Q: What does DFT (PBEsol) give for CsRbNa2S2 (P4mm)?
A: The Debye temperature from elastic constants is 208.2 K.

Q: What does MACE-MPA-0 (machine-learned potential) give for Ti2AuC (R-3m)?
A: The ΔH$_f$ is -0.70 eV/atom.

Task: estimate the DFT (r2SCAN) result for LaScCN$_2$O$_2$ (P3m1) (on the lattice of LaYCN2O2).
Answer: calculated E$_g$ (direct) 3.366 eV

Q: What does rev-vdW-DF2 give for Y$_3$Ag$_2$Ga (P4/mmm)?
A: The calculated energy gap is 0.00 eV.

Q: What does WC give for ScCu$_5$ (P6/mmm)?
A: The density of states within about 0.2 eV of the Fermi energy is 0.588 states/eV per atom.

Q: What does hybrid DFT (HSE06) give for Sr$_2$Ca$_2$MgCdAs$_2$Sb$_2$ (Cm)?
A: The mean atomic volume is 29.7 Å³/atom.

Q: What does DFT (r2SCAN) give for Pd?
A: The mean atomic volume is 14.9 Å³/atom.
Experiment gives it a volume of 14.71 Å³/atom (diffraction).

Q: What does DFT (PBEsol) give for ordered Mg$_{4.5}$Cd$_{0.5}$In (P-3m1) (remark: without LO-TO splitting)?
A: The highest phonon wavenumber at q = 0 (without LO–TO splitting) is 261 cm-1.